Calculated properties

* Li2BaSiO4 [I-42m]: HSE06 mean atomic volume 12.3 Å³ per atom [expt.: Li2BaSiO4 (P63cm): volume = 12.55 Å³/atom (298 K, diffraction)]
* Co3Cu5 [P4mm]: MS-PBEl (remark: doubtful: it includes the strain energy of another functional's geometry) ΔH_f 0.05 eV atom⁻¹
* Sr4In2Ag6Sn3Ge5 [Fmm2]: PBEsol ΔH_f -0.37 eV atom⁻¹
* gamma-nickel orthosilicate, +3% equibiaxial strain in (001): rigid-ion Morse (force field) strain-induced change in total energy 16.64 meV per atom, mean in-plane stress σ_∥ (positive = tensile) 8.776 GPa
* Cs2NiIClBr2 [Pm]: RS-DDH calculated bandgap energy 4.29 eV
* Sn2ZrPbO6 [P4mm], under an applied pressure of 7.5 GPa: HSE06 lattice parameter a 4.048 Å, unit cell dimension c 8.188 Å, density ρ 7.821 g/cm³, average nearest-neighbor distance 2.100 Å, shortest Zr nearest-neighbour distance 1.977 Å, d_max from Zr to its first coordination shell 2.159 Å
* barium orthovanadate [C2/m]: PBEsol (remark: doubtful: it relaxed to a cell whose proportions differ from the given one's by over 8%) ΔH_f -2.98 eV atom⁻¹
* ScTiRuIn [P4mm]: PBEsol lowest Γ-point phonon frequency excluding acoustic modes (imaginary reported as negative) 109.5 cm-1